Calculated properties

- TiSi (Cmmm), Bi(Si) defect, site fraction 1/16: DFT-PBEsol energy of substitution 2.16 eV
- (010)-oriented WTa2CN2 surface (Amm2), thickness t = 18.4 Å: DFT-PBE workfunction 4.44 eV
- rutile-type WO2: LDA+SOC near-Fermi-level density of states (DOS, window half-width ≈ 0.2 eV) 0.274 states/eV per atom
- (111)-oriented L12 AlZr3 surface, thickness t = 10.1 Å: DFT-PBE surface energy σ 1.70 J/m^2
- AlW2 (Fmmm), (001) surface, 6.5 Å film: EAM (force field) surface energy σ 2.92 J/m^2
- ordered AlSe0.5S0.5 (P-6m2), P(S) defect, site fraction 1/8: PBEsol+D3(BJ) (remark: doubtful) net spin magnetization integrated over the cell 0.982 μB
- Al2PAs (Cm): DFT-PBEsol unit cell dimension a 20.46 Å, cell length b 3.940 Å, cell parameter along the c axis 6.823 Å, lattice angle β of the conventional cell 109.5 degrees
- LaGa2 (P6/mmm), (10-11) surface, 5.7 Å film: DFT-PBE (remark: doubtful) near-Fermi-level density of states (DOS, window half-width ≈ 0.2 eV) 0.313 states/eV per atom
- (11-20)-oriented InGaO3 surface (R3c), thickness t = 10.5 Å: DFT-r2SCAN avg. NN distance r_NN 1.940 Å, vertical distance between the film's topmost and bottommost nuclei 9.695 Å, min. internuclear distance 1.835 Å
- (10-10)-oriented wurtzite AlN surface (P63mc), thickness t = 5.4 Å: PET-OMat-S (machine-learned potential) surface energy σ 1.98 J/m^2
- MnCo7 (R-3m), Al substituting for Co (site 1 of 4), 1 in 28: DFT-PBEsol unit cell dimension a 3.938 Å, cell parameter along the c axis 19.34 Å, average of the 8 shortest interatomic distances from the doping site 2.422 Å, volume change per atom 0.354 %
- 2H-ZnSe: DFT-PBE unit cell dimension a 4.044 Å, cell parameter along the c axis 6.641 Å; vs lab value: a = 4.003, c = 6.54 Å (single crystal)
- Al3Y2As2 (C2/m): PET-MAD-S 1.6 (machine-learned potential) bulk modulus 76 GPa
- (10-10)-oriented ordered Ga0.5Al0.5 surface (R-3m), thickness t = 5.0 Å: RPBE calculated band-gap energy 0.00 eV
- (11-20)-oriented wurtzite BeO surface (P63mc), thickness t = 10.8 Å: HSE06@PBE calculated band-gap energy 7.65 eV; vs lab value: bulk BeO (wurtzite, P63mc): band gap 10.63 eV (77 K, direct)
- Al2ScGaO6 (R3): DFT (LDA) CBM effective mass 0.44 m_0
- SiO2 (P6222): DFT-PBEsol CBM effective mass 0.52 m_0; vs lab value: SiO2 (amorphous): electron mass 0.5 m_e (film, tunnelling effective mass, thermally grown thin oxide, Fowler-Nordheim tunnelling)
- (001)-oriented FeNi surface (Pmma), thickness t = 12.9 Å: DFT-r2SCAN surface energy σ 2.11 J/m^2
- ilmenite-type ZnGeO3 (R-3), Vac(Ge)⁰ defect, calculated in a cell of 40 atoms: DFT-PBE net spin magnetization integrated over the cell 4 μB, maximum spin magnetic moment on a single atom 0.428 μB
- PtWS3Te (P3m1), Pt(W)⁰ defect, calculated in a cell of 24 atoms: rev-vdW-DF2 mean radial shift ⟨Δr⟩ of the defect's first neighbours (negative if inward) 0.046 Å, largest host-atom relaxation distance 0.151 Å
- pyrite-type RuTe2, Vac(Ru)⁰ defect, calculated in a cell of 24 atoms: DFT-r2SCAN near-Fermi-level density of states (DOS, window half-width ≈ 0.4 eV) 0.386 states/eV per atom
- chalcopyrite AlAgS2, Cu(Ag) defect, site fraction 1/8: DFT-PBE calculated largest spacing between adjacent energy levels near the Fermi level 1.693 eV, calculated electronic gap between occupied and empty levels 1.693 eV; vs lab value: undoped AlAgS2 (I-42d): band gap 3.13 eV (single crystal, room-temperature gap)
- Zn2MgS2Se (P3m1), Mg(i)⁰ defect, biaxially strained by +1.5% in the (0001) plane (ordered-cell indices), supercell of 24 atoms, chemical potentials of the pure elements: DFT-PBE formation energy 1.50 eV
- CrAsBr (R3m), Si(As) defect (site 2 of 2), doped with 6.25% silicon: optB88-vdW+U (remark: doubtful: the moment doesn't fit the electron count, so bands are partly filled on this k-mesh) calculated electronic gap between occupied and empty levels 0.000 eV
- Li3SbTe4 (P-43m), As(Te) defect, site fraction 1/16: DFT-HSE06 (remark: doubtful) calculated largest spacing between adjacent energy levels near the Fermi level 0.985 eV
- 1T-HfSe2 (P-3m1), two-dimensional structure, number of layers: 2: DFT (LDA) cleaving energy 0.24 J/m^2
- (11-20)-oriented NbTaC surface (P3m1), thickness t = 4.7 Å: MACE-MPA-0 (machine-learned potential) surface energy σ 2.94 J/m^2
- InBi4SbTe9 (P1), Vac(Te)⁰ defect (site 4 of 9), calculated in a cell of 30 atoms: PBE+D3(BJ) mean radial shift ⟨Δr⟩ of the defect's first neighbours (negative if inward) -0.014 Å, largest host-atom relaxation distance 0.150 Å
- Zn9Te8Cl (Cm), closely spaced impurity pair: DFT-r2SCAN (remark: doubtful) pair interaction energy E_int (negative values indicate attraction) -1.834 eV
- beta-Sn3N4 (P63/m): PET-MAD-S 1.6 (machine-learned potential) average volume per atom 16.8 A^3/atom
- GaAlAsSb (Pmm2): DFT-PBEsol average volume per atom 25.8 A^3/atom
- SnSSe (Cm), two-dimensional structure, number of layers: 2: PBE+D3(BJ) (remark: doubtful) valence band maximum below the vacuum level 6.03 eV